Calculations on monoclinic hafnia (P2$_1$/c, #14) with SevenNet-l3i5 (machine-learned potential) yield a volume of 11.7 Å³/atom. As measured, it has a volume of 11.53 Å³/atom (diffraction).